When Cu2ZnCl4 in I-42m, #121 is calculated with DD-r2SCANH with spin-orbit coupling, the theoretical bandgap energy is 4.31 eV.

When RbCuCr2O8 in C2/m, #12 is calculated with DFT (r2SCAN), the theoretical bandgap energy is 0.92 eV.

When NaScTe2 (R-3m) is measured, the band gap is 1.2 eV (powder, optical absorption). We ran hybrid DFT (HSE06) on NaScTe2 in R-3m and found that its theoretical bandgap energy is 1.41 eV.

We ran DFT (r2SCAN) on AcCuNb2O7 in Amm2, #38 and found that its theoretical bandgap energy is 0.00 eV.

We ran hybrid DFT (HSE06) on AuAlS2 in R-3m, #166 and found that its theoretical bandgap energy is 2.43 eV.

When MgCdS2 in Pmc21, #26 is calculated with r2SCANh, the theoretical bandgap energy is 3.35 eV.

When In4AsP3 in I-42m, #121 is calculated with DFT (r2SCAN), the theoretical bandgap energy is 0.78 eV.

Experiment gives Ag5Pb2O6 (P-31m) a band gap of 0 eV (a metal, no gap). We ran DFT (r2SCAN) on Ag5Pb2O6 in P-3m1, #164 and found that its theoretical bandgap energy is 0.00 eV.

We ran hybrid DFT (HSE06) on Na2LiCuS2 in P-42m, #111 and found that its theoretical bandgap energy is 2.46 eV.

We ran hybrid DFT (HSE06) on Li7O2N in R3m, #160 and found that its theoretical bandgap energy is 4.18 eV.

We ran r2SCAN+U on Li4CrBr6F in F-43m, #216 and found that its theoretical bandgap energy is 1.89 eV.

We ran DD-r2SCANH with spin-orbit coupling on NaCuO2 in C2/m and found that its theoretical bandgap energy is 3.00 eV.

When LuCo3Be2 in P6/mmm, #191 is calculated with DFT-PBE, the theoretical bandgap energy is 0.00 eV.

We ran HSEsol on Cs2Be3TeSe3 in Cc, #9 and found that its theoretical bandgap energy is 3.14 eV.

When ErCdGa in P-62m is calculated with hybrid DFT (HSE06) (remark: 4f levels left out), the theoretical bandgap energy is 0.00 eV.

Experimentally, BaTiS3 (hexagonal, P63cm) has a band gap of 0.3 eV (approximate value). When BaTiS3 in Cm, #8 is calculated with hybrid DFT (HSE06), the theoretical bandgap energy is 0.89 eV.

We ran r2SCAN+rVV10 on CuTiBr6 in P-421m and found that its theoretical bandgap energy is 0.00 eV.

We ran HSEsol on KInTe2 in I4/mcm and found that its theoretical bandgap energy is 1.73 eV.

When KAgSe in P4/nmm is calculated with HSEsol, the theoretical bandgap energy is 1.30 eV.

When Rb3BP2 in C2/c is calculated with hybrid DFT (HSE06), the theoretical bandgap energy is 2.44 eV.

When beta-SrCN2 is calculated with hybrid DFT (HSE06), the theoretical bandgap energy is 4.43 eV.

When LiCdBO3 in P-1, #2 is calculated with hybrid DFT (HSE06), the theoretical bandgap energy is 4.26 eV.

When Li2MgCdP2 in P-4m2, #115 is calculated with DFT (r2SCAN), the theoretical bandgap energy is 1.80 eV.

We ran hybrid DFT (HSE06) on Sr3Sn4O5Se6 in Cm and found that its theoretical bandgap energy is 2.39 eV.